Experiment gives LuTl3 (Pm-3m) a volume of 24.94 Å³/atom (diffraction).
Task: estimate the LDA result for cubic LuTl3 (No. 221).
Answer: average volume per atom 23.8 Å³/atom

Measurements on Li (Fm-3m) find a volume of 21.35 Å³/atom (diffraction).
Task: estimate the PBEsol result for fcc Li.
Answer: average volume per atom 20.0 Å³/atom